Calculated properties

DFT (LDA) predicts that B2 MoW has a mean density of states in a window of roughly ±0.2 eV centred on E_F of 0.561 states/eV per atom and an average band velocity magnitude at E_F of 6.139 10⁵ m/s.
rVV10 predicts that orthorhombic Ni2CoPtB2 (space group Fmm2) has a heat of formation of -0.11 eV per atom.
DFT-PBEsol predicts that zincblende ZnTe (remark: doubtful) has an average high-frequency dielectric constant of 9.066 and a mean long-wavelength refractive index of 3.011. In the lab, it shows an electronic permittivity of 7.4 and a refractive index of 2.99 (cubic, at 633 nm).
DFT-PBE gives CoP3 (space group Im-3) (+0.75% biaxial strain in the (111) plane) a cell volume per atom of 14.5 Å3/atom. Experimentally, unstrained CoP3 (Im-3) has a volume of 14.33 Å³/atom (diffraction).
HSE03 gives trigonal ZnMgTe2 (space group P3m1) (+1.6% (0001) biaxial strain, out-of-plane dimension fixed) a theoretical E_g of 1.92 eV.
PBE+D3 predicts that a two-dimensional (2D) nanosheet of CuTe has a work function Φ of 4.33 eV.
r2SCAN+D3(BJ) gives trigonal InGaN2 (space group P3m1) (P = 0.5 GPa) a theoretical E_g of 0.71 eV. Experiment gives In0.5Ga0.5N (alloy, wurtzite, P63mc) a band gap of 1.75 eV (film, 295 K, optical absorption).
DFT (LDA) gives Ag6InSn (space group Pmm2) a mean density of states in a window of roughly ±0.2 eV centred on E_F of 0.315 states/eV per atom.
SevenNet-0+D3(BJ) (machine-learned potential) predicts that rutile HfO2 (space group P42/mnm) (+2% uniaxial strain along [110]) has a cell volume per atom of 12.7 Å3/atom. In experiments on unstrained HfO2 (P21/c), the volume is 11.53 Å³/atom (diffraction).
PBE+D3(BJ) predicts that trigonal WSTe (space group P3m1) has a heat of formation of -0.44 eV per atom.
DFT-HSE06 predicts that MgPbZn2Te4 (space group P-4m2) (on the lattice of MgCdZn2Te4) has a theoretical E_g of 1.43 eV.
DFT-PBE gives orthorhombic VZrHf2 (space group Imm2) (+1% (001) biaxial strain, out-of-plane dimension fixed) an average distance from each atom to its closest neighbor of 2.830 angstrom, a min. Hf–1NN distance of 2.810 angstrom and a maximum first-shell Hf–neighbour separation r_max of 3.551 angstrom.